HSE06 gives Y2CdS4 thiospinel a computed minimum direct band gap of 2.134 eV.
r2SCAN predicts that SnSi6C7 (#160) (ε_biax = -1% in the (0001) plane) has a strain component in the direction normal to (0001) of 0.212 %.
PBEsol predicts that FeRh2Pd (#99) has a magnetic moment of 0.78 Bohr magnetons per atom.
PBEsol gives Mg2PdIn (F-43m) a density of states N(E) averaged over approximately EF ± 0.2 eV of 0.244 states/eV per atom and a mean magnitude of the group velocity on the Fermi surface of 11.20 10⁵ m/s.
MACE-MPA-0 (machine-learned potential) predicts that CoFeNi2 (#99) (-2% uniaxial deformation along [001]) has a V/N of 11.2 Å3/atom.
LDA predicts that hexagonal MnPtGa (magnetic moments reversed on every other (0001) plane) has a density of states N(E) averaged over approximately EF ± 0.4 eV of 0.610 states/eV per atom and a highest spin magnetic moment among all atomic sites of 3.489 μB.
PBEsol gives Sn2GeSeTe2 (#156) an enthalpy of formation of -0.26 eV atom⁻¹.
In experiments on ThPt (Cmcm), a = 3.9, b = 11.09, c = 4.454 Å (on the paper's own axes). r2SCAN gives ThPt (Cmcm) a volumetric mass density of 14.38 g/cc, an avg. NN distance rNN of 3.006 Å, a lattice constant a of 3.937 Å, a length of lattice vector b of 11.26 Å, a lattice parameter c of 4.453 Å and a mean distance between the platinum site and the 9 closest atoms of 3.088 Å.